DFT results

At the PBEsol level, the (1 1 0) surface of Mn4Nb5Ru [P4/mmm, #123] (8.6 Å film) shows an E_vac − E_F of 4.52 eV.
At the r2SCAN level, a neutral Mg-on-Pt antisite (site 4 of 5) in Mg4Pt5Sn6 [Cm] (45-atom cell, from the pure elements) shows a formation energy E_f of 2.59 eV.
According to r2SCAN, a neutral native Bi interstitial (Bi(i)) in Bi3Y4 [I-43d, #220] (28-atom cell) has a D(E) averaged from about 0.4 eV below to about 0.4 eV above E_F of 0.766 states/eV per atom.
At the r²SCAN+D3(BJ) level, the (1 1 0) surface of Ba5Mg [P4/mmm, #123] (12.3 Å film) shows a D(E) averaged from about 0.2 eV below to about 0.2 eV above E_F of 1.486 states/eV per atom.
According to r2SCAN, Pb substituting for Ge in Sc2GeSe4 [I41/amd] (1 in 4) has an a of 8.054 Å, a unit-cell edge length c of 11.42 Å, a ⟨d⟩ from the doped site to its 4 NNs of 2.823 Å and a relative change in volume per atom of 2.521 %.
At the PBEsol level, a neutral native O interstitial (O(i)) in tetragonal perovskite NbO3Sr [I4/mcm, #140] (30-atom cell, from the pure elements) shows a formation energy E_f of -2.59 eV.
According to r2SCAN, a neutral F vacancy (V(F)) in a sheet of CF2Ti2 (45-atom cell, from the pure elements) has a formation energy E_f of 5.79 eV.
At the MVS level, the (0 1 0) surface of Ag3BrI2 [Imm2, #44] (13.5 Å film) shows an E_vac − E_VBM of 6.43 eV.
At the HSE06 level, AgPdSnZr [F-43m, #216] (remark: doubtful) shows an energy of mixing ΔE_mix (reference states: ZrPd2Sn and ZrAg2Sn, both in space group Fm-3m) of -31.76 meV/atom.
According to r²SCAN+rVV10, V substituting for Cr in Ti2CrIr [Fm-3m] (25% V) has a D(E) averaged from about 0.4 eV below to about 0.4 eV above E_F of 0.642 states/eV per atom, a spin polarisation in the vicinity of the Fermi level of -73.92 %, a net spin magnetic moment per cell of 4.541 μ_B and a maximum local spin moment of 1.977 μ_B.
According to PBEsol, RhCuAg7 [Imm2] has a volume of 15.7 Å3/atom.
At the HSE06 level, As2Ge2HgP2Zn [P1, #1] shows a volume of 22.5 Å3/atom.
At the PBEsol level, orthorhombic CoGeMn shows an a of 5.699 Å, a cell parameter along the b axis of 3.722 Å, a unit-cell edge length c of 6.986 Å, a D_calc of 8.361 g/cc, a mean nearest-neighbour distance of 2.374 Å and a minimum atomic pair distance r_min of 2.299 Å. When CoGeMn (Pnma) is measured, a = 5.966, b = 3.822, c = 7.059 Å (295 K, X-ray powder diffraction, on the paper's own axes).
According to MACE-MPA-0 (machine-learned potential), O6Ru2Sr [P6_3/mcm, #193] has a volume of 14.7 Å3/atom.
At the MACE-MPA-0 (machine-learned potential) level, Al2NbO9Sr3 [P-3m1, #164] shows a G_Hill of 85.15 GPa, an E_Hill of 216.1 GPa, a C11 of 273.2 GPa, a C12 of 97.22 GPa, a C13 of 97.74 GPa and a C33 of 269.7 GPa.
According to WC, the (1 1 0) surface of C2WY [Pnma, #62] (4.3 Å film) (remark: doubtful: it includes the strain energy of another functional's geometry) has a surface energy σ of 2.44 J m⁻².